Computed values

compound; space group; case; functional; remark; result; expt.
palmierite-type Sr3V2O8; -; niobium-on-strontium substitution (10-fold site), 1-in-6 replacement; hybrid DFT (HSE06); -; "theoretical maximum bandgap in the neighbourhood of the Fermi energy 2.217 eV; theoretical E_gap (HOMO-LUMO) 1.277 eV; M_tot per cell 3 Bohr magnetons; maximum spin magnetic moment on a single atom 1.584 Bohr magnetons"; undoped Sr3V2O8 (R-3m): band gap = 3.45 eV (powder, 295 K, UV-visible diffuse reflectance)
hexagonal perovskite Ba5Ta4O15; -; scandium-on-tantalum substitution (3-fold site), 1-in-4 replacement; DD-r2SCANH; -; "theoretical maximum bandgap in the neighbourhood of the Fermi energy 1.772 eV; theoretical E_gap (HOMO-LUMO) 1.490 eV; M_tot per cell 2 Bohr magnetons; maximum spin magnetic moment on a single atom 0.658 Bohr magnetons"; undoped Ba5Ta4O15 (P-3m1): band gap = 3.98 eV (powder, UV-vis diffuse reflectance)
InGa6N7; R3; carbon-on-nitrogen substitution (site 1 of 3), 1-in-14 replacement; hybrid DFT (HSE06); -; "theoretical maximum bandgap in the neighbourhood of the Fermi energy 1.315 eV; M_tot per cell 1 Bohr magnetons; maximum spin magnetic moment on a single atom 0.285 Bohr magnetons"; -
LiNbO3-type ZnTiO3; -; lead-on-zinc substitution, 1-in-8 replacement; HISS+SOC; -; "theoretical maximum bandgap in the neighbourhood of the Fermi energy 3.537 eV; theoretical E_gap (HOMO-LUMO) 3.537 eV"; undoped ZnTiO3 (R-3): band gap = 3.1 eV
Ga3Al5P8; R3m; -; DFT-PBEsol; -; "theoretical maximum bandgap in the neighbourhood of the Fermi energy 1.404 eV; theoretical E_gap (HOMO-LUMO) 1.404 eV"; -
Ga2SeS; Pmn21; As substituting for Se (site 1 of 2), 1 in 8; DD-RSH-CAM; -; "theoretical maximum bandgap in the neighbourhood of the Fermi energy 1.298 eV; theoretical E_gap (HOMO-LUMO) 0.000 eV"; -
geikielite (MgTiO3); R-3; C substituting for O, 1 in 24; hybrid DFT (HSE06); -; "theoretical maximum bandgap in the neighbourhood of the Fermi energy 2.171 eV; theoretical E_gap (HOMO-LUMO) 2.171 eV; M_tot per cell 2 Bohr magnetons; maximum spin magnetic moment on a single atom 1.071 Bohr magnetons"; undoped MgTiO3 (R-3): band gap = 3.7 eV (298 K)
TlCoBiCl6; P312; -; hybrid DFT (HSE06); -; "theoretical maximum bandgap in the neighbourhood of the Fermi energy 3.968 eV; theoretical E_gap (HOMO-LUMO) 3.968 eV; maximum spin magnetic moment on a single atom 2.736 Bohr magnetons"; -
AgAlSe2O8; C2/m; -; DD-RSH-CAM; -; "theoretical maximum bandgap in the neighbourhood of the Fermi energy 6.458 eV; theoretical E_gap (HOMO-LUMO) 6.458 eV"; -
cubic ZnS; -; manganese-on-zinc substitution, 1-in-16 replacement; DFT-PBEsol; -; "theoretical maximum bandgap in the neighbourhood of the Fermi energy 1.706 eV; theoretical E_gap (HOMO-LUMO) 1.706 eV"; undoped ZnS (sphalerite, F-43m): band gap = 3.6 eV (at Γ)
NaCaYF6; P3; -; DFT (r2SCAN); -; "theoretical maximum bandgap in the neighbourhood of the Fermi energy 8.591 eV; theoretical E_gap (HOMO-LUMO) 8.591 eV"; -
Cd6HgS6Se; R3m; neutral sulfur vacancy defect (site 1 of 6), 42 atoms per supercell; hybrid DFT (HSE06); -; "theoretical maximum bandgap in the neighbourhood of the Fermi energy 1.524 eV; theoretical E_gap (HOMO-LUMO) 1.524 eV"; -
SrCeN2; R-3m; -; hybrid DFT (HSE06); -; "theoretical maximum bandgap in the neighbourhood of the Fermi energy 2.071 eV; theoretical E_gap (HOMO-LUMO) 2.071 eV"; -
K2Te3; Pnma; sodium-on-potassium substitution, 1-in-24 replacement; LC-ωPBE; -; "theoretical maximum bandgap in the neighbourhood of the Fermi energy 6.046 eV; theoretical E_gap (HOMO-LUMO) 6.046 eV"; -
Ga4PAsSb2; I-4; tellurium-on-phosphorus substitution, 1-in-4 replacement; hybrid DFT (HSE06); -; "theoretical maximum bandgap in the neighbourhood of the Fermi energy 0.986 eV; theoretical E_gap (HOMO-LUMO) 0.000 eV"; -
AlB2P3; P3m1; Se substituting for P (site 4 of 6), 1 in 18; hybrid DFT (HSE06); -; "theoretical maximum bandgap in the neighbourhood of the Fermi energy 0.306 eV; theoretical E_gap (HOMO-LUMO) 0.000 eV"; -
RbKSb2S4; C2; -; DD-r2SCANH; -; "theoretical maximum bandgap in the neighbourhood of the Fermi energy 3.097 eV; theoretical E_gap (HOMO-LUMO) 3.097 eV"; -
high-pressure hexagonal Li2CO3; -; -; hybrid DFT (HSE06); -; "theoretical maximum bandgap in the neighbourhood of the Fermi energy 5.818 eV; theoretical E_gap (HOMO-LUMO) 5.818 eV"; Li2CO3 (C2/c): optical gap = 7.5 eV (roughly, between 7.1 and 7.6 eV by the onset's assumed shape, at 295 K, by reflection electron energy loss spectroscopy)
RbAlS2; Ama2; neutral sulfur-on-aluminum antisite defect, 48 atoms per supercell; hybrid DFT (HSE06); -; "theoretical maximum bandgap in the neighbourhood of the Fermi energy 2.185 eV; theoretical E_gap (HOMO-LUMO) 1.270 eV; M_tot per cell 1 Bohr magnetons; maximum spin magnetic moment on a single atom 0.292 Bohr magnetons"; -
LiAlTe2; I-42d; -; vdW-DF-cx; -; "theoretical maximum bandgap in the neighbourhood of the Fermi energy 2.473 eV; theoretical E_gap (HOMO-LUMO) 2.473 eV"; -
Rb2ZrCl4Br2; I4/m; indium-on-zirconium substitution, 1-in-4 replacement; SCAN0; -; "theoretical maximum bandgap in the neighbourhood of the Fermi energy 4.441 eV; maximum spin magnetic moment on a single atom 0.172 Bohr magnetons"; undoped Rb2ZrCl4Br2 (alloy, Fm-3m): optical gap = 3.78 eV (optical band gap)
stannite Cu2ZnGeS4; I-42m; Cd substituting for Ge, 1 in 4; DD-RSH-CAM; -; "theoretical maximum bandgap in the neighbourhood of the Fermi energy 1.440 eV; theoretical E_gap (HOMO-LUMO) 0.000 eV"; undoped Cu2ZnGeS4 (stannite, I-42m): band gap = 2.25 eV (300 K, direct)
Rb7Au5O2; Immm; nitrogen-on-oxygen substitution, 1-in-4 replacement; hybrid DFT (HSE06); doubtful: the cells may differ in a second way, such as a distortion that only some of them made, so their differences needn't come from the stated change; "theoretical maximum bandgap in the neighbourhood of the Fermi energy 0.908 eV; theoretical E_gap (HOMO-LUMO) 0.908 eV"; -
ε-InSe; P-6m2; gold-on-indium substitution (site 2 of 2), 1-in-16 replacement; DFT (r2SCAN); -; "theoretical maximum bandgap in the neighbourhood of the Fermi energy 0.347 eV; theoretical E_gap (HOMO-LUMO) 0.041 eV"; undoped InSe (P-6m2): band gap = 1.31 eV (4 K, near-band-edge photoluminescence peak)
InGa2Al3P6; P-4m2; -; hybrid DFT (HSE06); -; "theoretical maximum bandgap in the neighbourhood of the Fermi energy 2.252 eV; theoretical E_gap (HOMO-LUMO) 2.252 eV"; -
BeB2C2; Pmmn; -; TASK; -; "theoretical maximum bandgap in the neighbourhood of the Fermi energy 0.420 eV; theoretical E_gap (HOMO-LUMO) 0.420 eV"; -
Rb2Ti6O13; C2/m; -; DFT (r2SCAN); -; "theoretical maximum bandgap in the neighbourhood of the Fermi energy 3.158 eV; theoretical E_gap (HOMO-LUMO) 3.158 eV"; -
In4Ga4SSe7; P1; neutral selenium self-interstitial, 32 atoms per supercell; HISS+SOC; -; "theoretical maximum bandgap in the neighbourhood of the Fermi energy 1.552 eV; theoretical E_gap (HOMO-LUMO) 1.552 eV"; -
Ba2P7Br; P21/m; neutral phosphorus vacancy defect (site 3 of 5), 40 atoms per supercell; vdW-DF2; -; "theoretical maximum bandgap in the neighbourhood of the Fermi energy 1.108 eV; theoretical E_gap (HOMO-LUMO) 0.144 eV"; -
AgCoF4; Cmmm; -; hybrid DFT (HSE06); not the ground state; "theoretical maximum bandgap in the neighbourhood of the Fermi energy 2.102 eV; theoretical E_gap (HOMO-LUMO) 2.102 eV; maximum spin magnetic moment on a single atom 3.235 Bohr magnetons"; -
TlAsTe2; R3m; neutral arsenic-on-tellurium antisite defect (site 2 of 2), 28 atoms per supercell; r2SCAN+SOC; -; "theoretical maximum bandgap in the neighbourhood of the Fermi energy 0.202 eV; theoretical E_gap (HOMO-LUMO) 0.000 eV"; undoped TlAsTe2 (amorphous): optical gap = 0.62 eV (300 K)
SiGe; P-6m2; arsenic-on-germanium substitution (site 1 of 3), 1-in-24 replacement; hybrid DFT (HSE06); -; "theoretical maximum bandgap in the neighbourhood of the Fermi energy 0.243 eV; theoretical E_gap (HOMO-LUMO) 0.000 eV"; Si0.5Ge0.5 (alloy, amorphous): optical gap = 1.43 eV (film, hydrogenated a-Si,Ge:H, about 50 at.% Ge, magnetron sputtered, Tauc plot)